crystal & space group & case & method & remark & result & lab value \\
\hline
bare Mo(110) & - & reaction F* + H* → HF (ligand's removal by adsorbed hydrogen; following HF → F* + H*), 1.12 nm² cell & transition-state theory on r²SCAN+rVV10 & not checked against measurements; the products lie above the transition state & log10 of the rate constant of crossing the barrier in s⁻¹ (100 °C) -12.8; log10 of the rate constant of crossing the barrier in s⁻¹ (200 °C) -7.1; log10 of the rate constant of crossing the barrier in s⁻¹ (300 °C) -3.5; log10 of the rate constant of crossing the barrier in s⁻¹ (400 °C) -0.9 & - \\
gaseous Li(iPrCp) & - & - & PBE0-D3(BJ) & - & dipole moment 3.64 D; HOMO energy -5.78 eV; calculated HOMO-LUMO gap 5.01 eV; zero-point energy 443.9 kJ/mol; standard entropy at 298 K 379 J/(mol K); harmonic wavenumber of the strongest infrared band 779 cm-1 & - \\
amorphous Ga-Zn oxide (Ga:Zn = 5:1) & - & metal atom (of those within 4 Å) whose 1s level changes most at interstitial H (charge +1) & r²SCAN ΔSCF & not checked against measurements; a learned potential made the glass; some sites include a lasting rearrangement of the glass & scatter (1σ) of the core-level Ga 2p binding-energy shift (over 4 sites where that is Ga) 0.27 eV; scatter (1σ) of the core-level Zn 2p binding-energy shift (over 4 sites where that is Zn) 0.71 eV & - \\
brookite TiO2 with 1 Al for Ti and 1 Ta for Ti in 16 formula units & - & most stable arrangement identified, cell fully relaxed at 0 GPa & r²SCAN+rVV10 & this method missed its lab check; these methods wrongly put other TiO2 phases below rutile; the brookite cell's phonons weren't tested & energy relative to the rutile phase -5.6 meV per formula unit & - \\
single Ti atom on freestanding 1H-WS2 monolayer with an S divacancy formed by removing the top and bottom S atoms of one column & - & initial adsorption site, periodic layer of 79 atoms per supercell & r²SCAN+rVV10 & - & highest filled level relative to the vacuum (on the atom's side) -5.32 eV; lowest empty level relative to the vacuum (on the atom's side) -4.05 eV & - \\
decomposition of adsorbed MoO(HCl)(NH)Cl3 to adsorbed MoO(NH)Cl3 and HCl over the Mo/N-terminated (001) surface of β-Mo2N & - & - & r²SCAN+rVV10//rev-vdW-DF2 & this method puts whole depositions too far uphill; may include the slab's own magnetism & reaction energy (each species adsorbed separately) -1.31 eV & - \\
C + Co system (two neutral atoms in free space) & - & lowest potential curve found, separated-atom asymptote set to zero & scalar-relativistic r²SCAN & not checked against measurements; r2SCAN's free Co atom has a configuration that isn't the lowest in CCSD(T) & interaction energy (0.6 Å apart) 177.9 eV; interaction energy (0.7 Å apart) 91.41 eV; interaction energy (0.8 Å apart) 47.43 eV; interaction energy (0.9 Å apart) 24.32 eV; interaction energy (1 Å apart) 11.54 eV; interaction energy (1.1 Å apart) 4.166 eV & - \\
C & Fd-3m & Pt on C's site, charge +2, no free-carrier scattering, 1e20 defects/cm³ & HSE06 (partly with r²SCAN force constants) + T-matrix and Boltzmann transport & the same calculation in r2SCAN missed its lab check on dopants that give free carriers; from a small supercell, whose images affect the defect strongly & mean phonon-defect scattering rate (4 THz) 160 ns⁻¹; mean phonon-defect scattering rate (6 THz) 130 ns⁻¹; mean phonon-defect scattering rate (8 THz) 44 ns⁻¹; mean phonon-defect scattering rate (12 THz) 40 ns⁻¹; mean phonon-defect scattering rate (16 THz) 88 ns⁻¹; mean phonon-defect scattering rate (24 THz) 120 ns⁻¹ & - \\
CH3F adsorbed on Ru(0001), with a quarter layer of O in hcp hollows (2×2) & - & coverage 0.99 per nm², intact & rev-vdW-DF2 & - & shortest bond from adsorbate F to surface Ru 2.39 Å & - \\
(2×2)-O_fcc/Ir(111) at θ_O = 0.25 & - & C atom (bonded to O and S, and to Ir of the surface) of intact adsorbed COS, 0.98 nm⁻² coverage & RPBE ΔSCF on r²SCAN+rVV10 geometries & its lab check passed, but had no case like this; at best metastable, as a reacted form is lower & core-level C 1s binding energy (from the Fermi level, calibrated to one measured line) 285.51 eV & - \\
amorphous gallium zinc oxide with an atomic Ga:Zn ratio of 1:2 & - & O atom (bonded to 4 Zn at 1.95 to 2.02 Å), defect-free quenched configuration #2 & HSE06 on r²SCAN geometries & such values missed their lab check; a learned potential made the glass & quadrupole coupling C_Q of ¹⁷O 4.10 MHz & - \\
one Hf atom filling a monovacancy 2.3 Å beneath the Pt(111) surface & - & - & rev-vdW-DF2 & this method missed its lab check on pure metals & substitution energy (Hf taken from solid Hf, Pt returned to solid Pt) -5.04 eV; segregation energy (from the like site 4.6 Å deep, negative if this site is favored) -0.43 eV & - \\
zircon-type hafnium silicate & - & missing oxygen atom (v_O), total spin moment of 0 μB in the -2 charge state and 1 μB in the -3 charge state & HSE06 hybrid DFT & the spin is unsure; such energies were too low in their lab check & vertical photoionization energy (electron release from charge -3) 1.47 eV; vertical emission energy if radiative (hole capture at charge -3) 5.77 eV & - \\
cubic rhodium & Fm-3m & free-standing (111) slab, 0.66 nm thick,, 3 atomic layers thick, top surface covered by an ordered fluorine overlayer at 8 atoms nm⁻², T = 300 K, current ∥ [10-1] & PBEsol on rescaled r²SCAN geometries & not checked against measurements & ballistic conductance per width (Fermi level shifted by -0.2 eV) 14.5 G₀/nm; ballistic conductance per width (Fermi level shifted by -0.1 eV) 14.9 G₀/nm; ballistic conductance per width (Fermi level shifted by +0.1 eV) 12.8 G₀/nm; ballistic conductance per width (Fermi level shifted by +0.2 eV) 13.6 G₀/nm & - \\
YIr4B4 & P42/n & r2SCAN structure & r2SCAN meta-GGA & - & ballistic conductance per area (across the (001) plane) 0.372 ×10¹⁵ S/m²; ballistic conductance per area (across the (100) plane) 0.172 ×10¹⁵ S/m²; ballistic conductance per area (across the (110) plane) 0.176 ×10¹⁵ S/m²; ballistic conductance per area (across the (101) plane) 0.342 ×10¹⁵ S/m²; ballistic conductance per area (across the (111) plane) 0.319 ×10¹⁵ S/m² & - \\
InGaZnO4 quenched into the amorphous state at 3 K ps⁻¹ & - & In atom (bonded to 5 O; 3.68 Å from the defect) at interstitial H (charge -1; as H on metal; nearest metals Ga at 1.6 Å, Zn at 2.0 Å, Zn at 2.4 Å, Ga at 3.1 Å and Zn at 3.1 Å) & HSE06 on r²SCAN geometries & such values missed their lab check, which had only other elements; a learned potential made the glass; usually not the lowest form at this charge & quadrupole coupling C_Q of ¹¹⁵In -292 MHz & - \\
threefold-coordinated Ge with two Si and one Ge neighbours and an unpaired dangling bond, near SiO2 on relaxed Si0.75Ge0.25(001) & - & 1.4 Å into the Si0.75Ge0.25 from interface 1, total charge 0, reaction: Ge• + H2 → Ge-H + H & r²SCAN+rVV10 & one path at one site in one model; the released atom ends up bonded, not free; the same calculation in HSE06 missed its lab check & energy of the transition state relative to the neutral dangling bond alone and H2 in the gas 1.42 eV; energy of the final state relative to the neutral dangling bond alone and H2 in the gas 0.56 eV; reaction energy from separated reactants to separated products 1.56 eV & - \\
cubic AlSc & Pm-3m & random distribution of Al on the Sc sublattice, 6.1 defects per 100 lattice sites, i.e. 12% of the Sc sublattice & DFT (PBEsol) & many defects may have changed form on relaxing; a cell changed shape, which a film might not allow & shortest distance from Sc to the nearest Sc 2.97 Å; shortest distance from Sc to the nearest Al 2.74 Å; shortest distance from Al to the nearest Al 2.64 Å & - \\
gas-phase reaction LiF → Li + F & - & - & ωB97M(2)//PBE0-D3(BJ) & not checked against measurements & bond dissociation enthalpy at 298 K 560.5 kJ/mol & - \\
interstitial H in amorphous In2O3 & - & mean over sites & DD-PBE0 & a learned potential made the glass; not checked against measurements; some of its traps are shallow in r2SCAN, and may ionise in a larger cell & transition level below conduction band (+1/-1) -0.84 eV; transition level below conduction band (+1/-1, after any downhill hop at each charge) -0.84 eV & - \\
β-Si3N4(0001) with 6.0 NH2 and 6.0 NH per nm² & - & etch step (*N)2(*NH)Si(OH) + HCOOH(g) → (*N)(*NH)Si(OCHO)(OH) + *NH (HCOOH breaking the Si-N back bond (to *N)), 1.50 nm² cell & r²SCAN+rVV10 & - & length of the new Si-O bond in the product 1.73 Å; length of the new N-H bond in the product 1.01 Å & - \\
cubic aluminum & Fm-3m & tensile axis [111], superimposed isotropic tension held at 2 GPa, remaining stresses relaxed, with the hydrostatically expanded crystal as the stress and strain reference & RPBE & past the first instability in r2SCAN & true tensile stress (at 17.5% tensile strain) 7.52 GPa; true tensile stress (at 20% tensile strain) 7.88 GPa; true tensile stress (at 22.5% tensile strain) 8.12 GPa; true tensile stress (at 25% tensile strain) 8.26 GPa; true tensile stress (at 27.5% tensile strain) 8.30 GPa; true tensile stress (at 30% tensile strain) 8.26 GPa & - \\
benzene adsorbed on hydroxylated monoclinic HfO2(-111), with 2.3 terminal OH and 2.3 bridging OH per nm² & - & adsorbed without dissociation, 0.76/nm² & RPBE-D3//r²SCAN+rVV10 & not checked against measurements & adsorption energy (negative if bound) -0.64 eV & - \\
C11b tungsten disilicide & - & - & rev-vdW-DF2 & - & volume 13.6 Å³/atom & volume 13.48 Å³/atom (diffraction) \\